Crystal	Symmetry	System	Functional	Remark	Result	measured
cesium lithium indium chloride (Cs2LiInCl6)	No. 225	-	PBEsol	-	V/N 26.6 Å^3/atom	Cs2LiInCl6 (R-3m): volume = 28.02 Å³/atom (diffraction)
Mg4PbP2Bi2	No. 123	-	PET-OMat-S (machine-learned potential)	-	elastic constant C11 51.12 GPa; elastic constant C12 29.23 GPa; elastic constant C13 21.84 GPa; elastic constant C33 52.70 GPa; elastic constant C44 -13.81 GPa	-
BaSrZrS4	P21/m	-	PBEsol	-	V/N 28.0 Å^3/atom	-
TiCo4Pt intermetallic	No. 216	-	EAM (force field)	-	V/N 12.6 Å^3/atom	-
magnesium tantalum oxide (Mg4Ta2O9)	No. 165	P-3c1 site ordering, fraction of unlike pairs = 17%	PBEsol	-	energy relative to the P-3c1 ordering with 50% unlike pairs 190.2 meV atom⁻¹	-
Pd4NiAgSn2 intermetallic	No. 47	-	PBEsol	-	density of states within about 0.2 eV of the Fermi energy 0.434 states/eV per atom	-
lead magnesium selenide (PbMgSe2)	No. 123	-	PBEsol	without LO-TO splitting	top zone-centre optical mode 139 cm⁻¹	-
Ru3CuCo3 intermetallic	No. 160	-	MACE-MPA-0 (machine-learned potential)	-	elastic constant C44 93.23 GPa; polycrystalline Poisson's ratio ν (Hill average) 0.296; polycrystalline P-wave velocity 6.024 km/s; aggregate shear-wave velocity V_S 3.245 km/s; Θ_D (elastic) 463.9 K	-
HgPb2ZnSeTe3	No. 25	-	TASK	-	electron effective mass m* 0.40 m0	-
C6H16I2N2Pd	No. 15	P = 1 GPa	r2SCAN	doubtful	direction-averaged hole mass m_h (harmonic mean) 2.025 m0	-
Ru2AgCu5 intermetallic	No. 156	+3% uniaxial strain parallel to [0001]	LAK	-	calculated band-gap energy 0.00 eV	-
Y3Fe2Au intermetallic	No. 123	-	PET-OMat-S (machine-learned potential)	-	elastic constant C44 26.45 GPa; polycrystalline Poisson's ratio ν (Hill average) 0.320; polycrystalline P-wave velocity 3.862 km/s; aggregate shear-wave velocity V_S 1.989 km/s; Θ_D (elastic) 239.2 K	-